## YNbO4 [P2/c], (001) surface, 10.5 Å film
HSE06@PBE results
calculated bandgap: 5.53 eV
experimental value: bulk YNbO4 (C2/c): band gap 4.1 eV (powder, absorption edge and luminescence excitation)

## TiVO4 [Pmn21]
GGA-PBE results
calculated bandgap: 0.00 eV

## iron platinum [R-3m]
revPBE results
calculated bandgap: 0.00 eV
experimental value: FePt (P4/mmm): band gap 0 eV (metallic, no gap)

## LiSr2Ca2GaAs4 [Cm]
GGA-PBE results
remark: doubtful: the gap is so narrow that the bands may be crossed or inverted
calculated bandgap: 0.14 eV

## rhombohedral bismuth triselenide, sheet, 3L
r2SCAN+D3(BJ) results
calculated bandgap: 0.60 eV
experimental value: Bi2Se3 (tetradymite-type, 6 quintuple layers, R-3m): optical gap 0.5 eV (few layers, film, 6 layers, optical absorption)

## In2Al2N3P [Cm], (010) surface, 5.3 Å film
GGA-PBEsol results
calculated bandgap: 0.81 eV

## AlHf2NbO8 [I-4]
HSE06@PBE results
calculated bandgap: 5.01 eV

## rock-salt CsF [Fm-3m]
rSCAN results
calculated bandgap: 6.08 eV
experimental value: band gap 9.9 eV

## lacunar spinel Mo4GaSe8, (001) slab, slab thickness = 15.2 Å
GGA-PBEsol results
calculated bandgap: 0.00 eV

## InAl2P3 [I-4m2]
GGA-PBEsol results
calculated bandgap: 1.46 eV

## CoNiCuSn [P21/m]
r²SCAN results
calculated bandgap: 0.00 eV

## ordered Ge0.8Si0.2 [C2/m], (001) slab, H-capped slab of thickness 8.5 Å
HSE06@PBE results
calculated bandgap: 2.03 eV
experimental value: bulk Ge0.8Si0.2 (alloy, Fd-3m): band gap 0.86 eV (single crystal)

## Li2AgCd [F-43m], (110) slab, slab thickness = 9.1 Å
GGA-PBEsol results
calculated bandgap: 0.00 eV

## GaAlBAs3 [P3m1], (11-20) slab, slab thickness = 5.8 Å
HSE06@PBE results
calculated bandgap: 0.92 eV

## stishovite (silicon dioxide), (110) slab, slab thickness = 11.9 Å
PBE+D3(BJ) results
calculated bandgap: 4.03 eV
experimental value: bulk SiO2 (P42/mnm): optical gap 8.75 eV (single crystal, 290 K, optical absorption threshold)

## Li3Al2, (10-11) film, about 11 Å thick ({411} on the underlying cubic axes)
GGA-PBEsol results
calculated bandgap: 0.00 eV

## Cd4SeS3 [P-43m]
PBE0 results
calculated bandgap: 2.59 eV

## orthorhombic lanthanum scandium oxide, (001) slab, slab thickness = 8.5 Å
GGA-PBE results
calculated bandgap: 3.62 eV
experimental value: bulk LaScO3 (Pnma): band gap 6.0 eV (onset of optical conductivity)

## t-tellurium, (10-11) slab, slab thickness = 11.6 Å
HSE results
calculated bandgap: 0.00 eV
experimental value: bulk Te (P3121): band gap 0.33 eV (298 K)

## Ba2MnCoO6 [P-3m1]
WC results
calculated bandgap: 0.00 eV

## galena (lead sulphide) [Fm-3m], (110) slab, slab thickness = 4.2 Å
GGA-PBE results
calculated bandgap: 1.78 eV
experimental value: bulk PbS (NaCl type, Fm-3m): band gap 0.42 eV

## MoWO5 [Pm]
optB88-vdW results
calculated bandgap: 0.00 eV

## Ir2NiSi6 [I4/mmm]
r²SCAN results
calculated bandgap: 0.00 eV

## Pt3SSe5 [P31m], sheet, 3L
r²SCAN results
remark: doubtful: so small a gap may close between the k-points
calculated bandgap: 0.07 eV

## ordered Mg0.5Zn0.5Se [P3m1]
HSE06@PBE results
calculated bandgap: 2.52 eV

## Ta3NbO10 [Pm]
HSE results
calculated bandgap: 3.50 eV

## In2PSb [P3m1], (11-20) surface, 4.4 Å film
GGA-PBE results
calculated bandgap: 1.60 eV

## C40 VSi2 [P6422], (0001) surface, 8.5 Å film
GGA-PBE results
calculated bandgap: 0.00 eV
experimental value: bulk VSi2 (P6222): band gap 0 eV (a metal, no gap)

## SrCdBr4, sheet
HSE results
calculated bandgap: 4.40 eV

## α-vanadia
HSE results
calculated bandgap: 3.28 eV
experimental value: optical gap 2.35 eV (layered bulk V2O5, optical measurement from earlier literature)

## MgPb [C2/m], (001) slab, slab thickness = 5.4 Å
RPBE results
calculated bandgap: 0.00 eV

## SiAl2 [P-3m1]
GGA-PBE results
calculated bandgap: 0.00 eV